Simulation summary

C28H20F4N6 (space group P21/m)
functional: r2SCAN+D3(BJ)
remark: doubtful: the cell isn't fully relaxed
calculated minimum direct band gap: 0.102 eV
measured: optical gap = 0.81 eV (optical charge-transfer band)

Li12As2BiP (space group Imm2), -3.6% uniaxial strain along [010], other dimensions held
functional: HSE06
calculated minimum direct band gap: 1.934 eV

CsNa2SbSe4 (space group I-42m), -0.8% uniaxial strain along [100]
functional: PBEsol+D3(BJ)
calculated minimum direct band gap: 1.774 eV

Sr2AuP (space group R3m), on the lattice of Ba2AuP
functional: HSE06
calculated minimum direct band gap: 1.525 eV
orientationally averaged effective hole mass (harmonic average): 1.534 m_0
G_VRH: 6.33 GPa
isotropic Young's modulus in the Voigt–Reuss–Hill (VRH) scheme: 16.52 GPa
elastic stiffness constant C11: 39.33 GPa
elastic stiffness constant C12: 10.58 GPa